Calculated properties

When ordered ZrSi0.5Ge0.5O4 (Pmmm) is calculated with SevenNet-0 (machine-learned potential), the average volume per atom is 11.3 Å³/atom.

We ran DFT-PBE on CsGeBrCl2 (Cm) and found that its average volume per atom is 35.2 Å³/atom.

We ran Tersoff (force field) on C4Si (R-3m) (remark: doubtful: it relaxed to a cell whose proportions differ from the given one's by over 8%) and found that its average volume per atom is 8.7 Å³/atom.

We ran DFT-PBEsol on TiCo2InN (P4/mmm) and found that its average volume per atom is 12.1 Å³/atom.

When Na2WO4 (Fd-3m) is calculated with LAK, the average volume per atom is 13.3 Å³/atom. Experiment gives it a volume of 13.59 Å³/atom (298 K, diffraction).

We ran DFT-PBEsol on chalcopyrite AgInSe2 (I-42d) and found that its average volume per atom is 27.8 Å³/atom. In experiments on AgInSe2 (I-42d), the volume is 27.27 Å³/atom (diffraction).

We ran DFT-PBEsol on TiSiC2 (P63mc) and found that its average volume per atom is 11.6 Å³/atom.

We ran DFT (LDA) on TiS2 (P-3m1) and found that its average volume per atom is 17.3 Å³/atom. Experimentally, TiS2 (P-3m1) has a volume of 18.96 Å³/atom (diffraction).

When In2Ga2PAs2Sb (Pmm2) is calculated with MACE-MPA-0 (machine-learned potential), the average volume per atom is 27.3 Å³/atom.

When La2AlPt3 (R-3m) is calculated with DFT-PBEsol, the average volume per atom is 19.5 Å³/atom.

When HgTe (P3221) is calculated with PET-OMat-S+D3(BJ) (machine-learned potential), the average volume per atom is 30.4 Å³/atom. In experiments on HgTe (F-43m), the volume is 34.01 Å³/atom (diffraction).

When CuInSSe (R3m) is calculated with PET-OMAD-S (machine-learned potential), the average volume per atom is 22.1 Å³/atom.

We ran PET-MAD-S 1.6 (machine-learned potential) on ordered Sn0.5Ge0.5Te (P4/mmm) and found that its average volume per atom is 29.7 Å³/atom.

When MnCo2Ni (Pmm2) is calculated with DFT-PBE, the average volume per atom is 11.1 Å³/atom.

We ran SevenNet-l3i5 (machine-learned potential) on w-BN (P63mc) and found that its average volume per atom is 6.0 Å³/atom. In the lab, BN (F-43m) shows a volume of 5.91 Å³/atom (diffraction).

We ran PBE+D3(BJ) on ZrBr (R-3m) and found that its average volume per atom is 24.6 Å³/atom. Experimentally, it has a volume of 24.86 Å³/atom (diffraction).

We ran CHGNet 0.3.0 (machine-learned potential) on α-quartz SiO2 and found that its average volume per atom is 13.8 Å³/atom. In the lab, SiO2 (P3221) shows a volume of 12.56 Å³/atom (298 K, diffraction).

We ran PET-OMat-S (machine-learned potential) on Ga5P2NAs2 (Pm) and found that its average volume per atom is 19.9 Å³/atom.

We ran PET-OMAD-S (machine-learned potential) on TiSe (Pnma) and found that its average volume per atom is 16.8 Å³/atom. Experimentally, it has a volume of 17.56 Å³/atom (diffraction).

We ran DFT-PBE on Zr2CN (P4/mmm) and found that its average volume per atom is 12.6 Å³/atom.

When Zr2AuSe4 (Fd-3m) is calculated with GFN1-xTB (tight binding), the average volume per atom is 24.2 Å³/atom.

We ran PET-MAD-S 1.6+D3(BJ) (machine-learned potential) on MgAgAs-type TiPtGe and found that its average volume per atom is 17.3 Å³/atom.

We ran MEAM (force field) on Ni (Im-3m) and found that its average volume per atom is 10.9 Å³/atom. Experiment gives Ni (Fm-3m) a volume of 10.94 Å³/atom (293 K, diffraction).

We ran PET-MAD-S 1.6 (machine-learned potential) on Rh3Te4 (C2/m) and found that its average volume per atom is 22.4 Å³/atom.

We ran rev-vdW-DF2 on SnZnS2 (R3m) and found that its average volume per atom is 24.7 Å³/atom.

We ran PET-OMat-S (machine-learned potential) on Na2CdSnS4 (I-42m) and found that its average volume per atom is 23.2 Å³/atom.

We ran MACE-MPA-0 (machine-learned potential) on La6YLuO12 (R-3) and found that its average volume per atom is 17.6 Å³/atom.

We ran DFT-PBE on cubic WO3 and found that its average volume per atom is 14.0 Å³/atom. Experiment gives WO3 (P21/c) a volume of 13.24 Å³/atom (diffraction).

When ordered Mg0.5Zn0.5O (P3m1) is calculated with DFT-r2SCAN, the average volume per atom is 11.8 Å³/atom.

We ran PET-MAD-S 1.6 (machine-learned potential) on LiBiO3 (R-3c) and found that its average volume per atom is 11.9 Å³/atom.

We ran SevenNet-l3i5 (machine-learned potential) on ordered ZrSn0.5Ge0.5O4 (Immm) and found that its average volume per atom is 12.3 Å³/atom.

When ordered MgS0.5Se0.5 (P-4m2) is calculated with DFT-PBEsol, the average volume per atom is 24.3 Å³/atom.